Calculated properties

compound & symmetry & system & functional & remark & highest Γ-point phonon frequency [cm^-1] & measured \\
\hline
3C-germanium carbide & - & +3.6% uniaxial strain along [111] & PBE+D3(BJ) & without LO-TO splitting & 652 & - \\
spinel MnIn$_2$O$_4$ & - & -1.5% biaxial strain in the (001) plane & PBE & without LO-TO splitting & 535 & - \\
titanium disulfide & P$\bar{3}$m1 & +2.4% uniaxial strain along [1-100], other dimensions held & GFN1-xTB (tight binding) & doubtful: it relaxed to a cell whose proportions differ from the given one's by over 8%; without LO-TO splitting & 306 & - \\
SrAl$_2$ZrO$_6$ & I$\bar{4}$2m & - & rigid-ion Morse (force field) & without LO-TO splitting & 886 & - \\
CV$_2$ & P$\bar{3}$m1 & - & MACE-MPA-0 (machine-learned potential) & without LO-TO splitting & 558 & - \\
C5Si & P3m1 & -1.5% biaxial strain in the (0001) plane & PBEsol & without LO-TO splitting & 1239 & - \\
CsLuTi$_2$O$_6$ & Amm2 & - & SevenNet-l3i5 (machine-learned potential) & without LO-TO splitting & 702 & - \\
alpha-KHF2 & I4/mcm & - & PBEsol & doubtful; without LO-TO splitting & 1641 & highest zone-centre phonon = 1450 cm⁻¹ (infrared absorption between 90 and 293 K) \\
CaGaSnH & P3m1 & - & LDA & without LO-TO splitting & 1299 & - \\
ordered Hf$_{0.5}$Ti$_{0.5}$O$_2$ & P2$_1$/c & -2% uniaxial strain along [100] & PBEsol & without LO-TO splitting & 798 & - \\
wurtzite AlN & P63mc & -0.8% uniaxial strain along [0001] & MEAM (force field) & without LO-TO splitting & 803 & AlN (F-43m): highest zone-centre phonon = 646 cm⁻¹ (film, infrared spectroscopic ellipsometry) \\
ordered Sn$_{0.5}$Ge$_{1.5}$SiN$_4$ & Pm & - & MACE-MPA-0 (machine-learned potential) & without LO-TO splitting & 868 & - \\
lanthanum hexaboride & Pm$\bar{3}$m & - & PET-MAD-S 1.6 (machine-learned potential) & without LO-TO splitting & 1032 & highest zone-centre phonon = 1258 cm⁻¹ (A1g, highest Raman-active mode, Raman scattering) \\
TaRu2Al & P4/mmm & +1.8% shear strain between [100] and [001] & PET-OMat-S (machine-learned potential) & without LO-TO splitting & 352 & - \\
tetragonal tungsten disilicide & I4/mmm & - & PBE & without LO-TO splitting & 434 & WSi2 (I4/mmm): highest zone-centre phonon = 450 cm⁻¹ (film, Raman scattering) \\
hafnium disulfide & - & two-dimensional crystal, +0.75% biaxial strain in its plane & SevenNet-0 (machine-learned potential) & without LO-TO splitting & 317 & - \\
GeSi2 & C2/m & +3.6% uniaxial strain along [100] & MACE-MPA-0 (machine-learned potential) & without LO-TO splitting & 398 & - \\
AgCrTe2 & R3m & - & PBE & without LO-TO splitting & 218 & - \\
ZnSe & F-43m & on the lattice of ZnS & LDA & without LO-TO splitting & 291 & unstrained ZnSe (zincblende, F-43m): highest zone-centre phonon = 207 cm⁻¹ (Raman scattering) \\
titanium phosphide & P6$_3$/mmc & - & MACE-MPA-0 (machine-learned potential) & without LO-TO splitting & 350 & - \\
InAlPSb & R3m & +2% biaxial strain in the (0001) plane & LDA & without LO-TO splitting & 413 & - \\
indium monosulfide & - & two-dimensional crystal & PET-OMAD-S+D3(BJ) (machine-learned potential) & without LO-TO splitting & 296 & - \\
Ca3PbSe4 & Pmmm & - & PBEsol & without LO-TO splitting & 214 & - \\
ordered Cd$_{0.5}$Zn$_{0.5}$S$_{0.75}$Se$_{0.25}$ & P3m1 & - & Stillinger-Weber (force field) & without LO-TO splitting & 445 & - \\